Calculated properties

rev-vdW-DF2 gives Si5C7 in Amm2 (at 1.5 GPa) a volume of 12.4 Å³ per atom.
revPBE gives rhombohedral CaY$_2$CrO$_6$ in R-3, no. 148 a volume of 13.2 Å³ per atom.
PET-OMat-S (machine-learned potential) predicts that tetragonal TbCoAgB$_2$ in I-4m2, no. 119 has a volume of 12.9 Å³ per atom.
MACE-MPA-0 (machine-learned potential) predicts that L10 PtV has a volume of 14.3 Å³ per atom. Experiment gives it a volume of 14.08 Å³/atom (diffraction).
PBE gives monoclinic Co$_2$Pt$_2$PdNi in C2/m, no. 12 (under 3 GPa pressure) a volume of 13.2 Å³ per atom.
SCAN predicts that L12 VPd$_3$ (remark: not the ground state) has a volume of 14.5 Å³ per atom. Experimentally, VPd3 (I4/mmm) has a volume of 14.34 Å³/atom (diffraction).
PBE predicts that β-quartz SiO$_2$ (biaxially strained by +1.5% in the (0001) plane) has a volume of 14.2 Å³ per atom. Experimentally, unstrained SiO2 (P6222) has a volume of 13.23 Å³/atom (diffraction).
r2SCAN gives tetragonal Mn$_6$IrNiN$_2$ in P4/mmm, no. 123 a volume of 10.1 Å³ per atom.
PBE predicts that orthorhombic CaCuOS in Pmmm, no. 47 has a volume of 16.8 Å³ per atom.
PET-MAD-S 1.6 (machine-learned potential) predicts that rhombohedral ZrNi in R-3m, no. 166 (under 7.5 GPa pressure) has a volume of 16.5 Å³ per atom. Experiment gives ZrNi (Cmcm) at ambient pressure a volume of 16.65 Å³/atom (diffraction).
LDA gives PbZnO2 in P4mm a volume of 15.6 Å³ per atom.
PBE+U gives TiRuO3 in Cc a volume of 10.6 Å³ per atom.
PBEsol gives orthorhombic RbAs in P2$_1$2$_1$2$_1$, no. 19 (under 3 GPa pressure) a volume of 29.8 Å³ per atom. In experiments on RbAs (P212121) at ambient pressure, the volume is 34.27 Å³/atom (diffraction).
PBE predicts that trigonal InGaBAs$_3$ in P3m1, no. 156 has a volume of 22.2 Å³ per atom.
AM05 predicts that trigonal HfSiC$_2$ in P3m1, no. 156 (-2% uniaxial strain parallel to [0001]) has a volume of 12.8 Å³ per atom.
PBE predicts that LiAgTa2O6 in R3 (-3% biaxial strain in the (0001) plane) has a volume of 11.4 Å³ per atom.
PBEsol gives rhombohedral Mo$_6$NiSe$_8$ in R-3, no. 148 a volume of 18.9 Å³ per atom.
PBEsol gives orthorhombic Mg$_{14}$AlGa in Amm2, no. 38 a volume of 21.5 Å³ per atom.
PET-OMat-S (machine-learned potential) gives cubic TiAl$_2$ in Fm-3m, no. 225 a volume of 19.9 Å³ per atom. Experiment gives TiAl2 (Cmmm) a volume of 16.09 Å³/atom (diffraction).
PBEsol predicts that alpha-Ge$_3$N$_4$ (-0.75% uniaxial strain parallel to [1-100]) has a volume of 12.4 Å³ per atom.
MACE-MPA-0 (machine-learned potential) predicts that cubic perovskite SrMnO$_3$ (remark: not the ground state) has a volume of 11.7 Å³ per atom. Experiment gives SrMnO3 (P63/mmc) a volume of 11.64 Å³/atom (diffraction).
PBEsol predicts that fluorite-type CoSi2 in Fm-3m has a volume of 12.5 Å³ per atom. In experiments on it, the volume is 12.87 Å³/atom (diffraction).
PBE predicts that Cs4GaNbBr12 in R-3m has a volume of 39.3 Å³ per atom.
PET-OMAD-S (machine-learned potential) gives Ca3Hg2 in P4/mbm a volume of 29.1 Å³ per atom.